Calculated properties

tetragonal YSc2Pd3 (space group P4/mmm, tetragonal), -1.6% (001) biaxial strain by PET-MAD-S 1.6 (machine-learned potential) => cell volume per atom 18.7 A^3/atom
NiPS3 (space group C2/m), +2% uniaxial strain along [100] by r2SCAN+rVV10 => longest center-to-vertex distance in the Ni coordination polyhedron 2.471 Å, ⟨ε⊥⟩ -0.355 %
KCd4Bi3 (space group P4/mmm) by DFT-r2SCAN => optical reflectivity at a wavelength of 589 nm 50.60 %, refractive index at a wavelength of 589 nm 3.990, k (589 nm) 2.721, refractive index at a wavelength of 193 nm 0.548, k (193 nm) 1.748
trigonal NbGeC2 (space group P3m1, trigonal), -2% (0001) biaxial strain by revTPSS => electronic density of states near the Fermi level (within about 0.4 eV) 0.335 states/eV per atom
hexagonal RbKNaSb (space group P63mc, hexagonal) by DFT-PBEsol => cell volume per atom 38.5 A^3/atom
hexagonal CsPbSb (space group P63mc, hexagonal) by TPSS => orientationally averaged effective hole mass (harmonic average) 0.361 m0
hexagonal VNi7 (space group P-6m2, hexagonal) by DFT-PBEsol => electronic density of states near the Fermi level (within about 0.2 eV) 1.568 states/eV per atom, modulus of rigidity (Hill average) 92.02 GPa, VRH-averaged elastic modulus E 244.6 GPa, elastic stiffness coefficient c11 378.4 GPa, elastic stiffness coefficient c12 183.5 GPa, elastic stiffness coefficient c13 148.6 GPa
monoclinic HgInAs (space group C2/m, monoclinic) by DFT-PBEsol => a 5.848 Å, lattice parameter b 5.721 Å, length of lattice vector c 8.866 Å, ρ_calc 9.225 g/cm3, average distance from each atom to its closest neighbor 2.786 Å, lattice parameter β (conventional cell) 108.7 °
VFeCoNi (space group Pmmm), on the lattice of VRuCoNi by DFT (LDA) (remark: doubtful) => electronic density of states near the Fermi level (within about 0.2 eV) 0.711 states/eV per atom, mean carrier speed at the Fermi energy 2.638 10⁵ m/s, spin polarisation near the Fermi level -45.02 %, highest spin magnetic moment among all atomic sites 1.663 Bohr magnetons, MAE (positive for easy axis) -0.001 meV/atom, K_MCA (> 0 for an easy axis) -0.013 MJ/m³
BaAl2O4 (space group P6322), -2.4% biaxial strain in the (0001) plane by HSE06+BSE => n_BSE(589 nm) 1.800 [measured: unstrained BaAl2O4 (P63): refractive index = 1.683 (at 589 nm)]
tetragonal CdGa2O4 (space group P-42m, tetragonal) by MACE-MPA-0 (machine-learned potential) (remark: without LO-TO splitting) => highest-frequency Γ mode without LO–TO splitting 618 1/cm
β-GaSe (space group P63/mmc), +2% uniaxial strain along [11-20], other dimensions held by HSE06+D3 => calculated smallest valence-to-conduction band gap at the same k-point 1.725 eV, strain energy per atom 3.179 meV/atom, uniaxial stress σ (positive in tension) 1.895 GPa [measured: unstrained GaSe (P63/mmc): smallest direct gap = 1.97 eV (powder, diffuse reflectance)]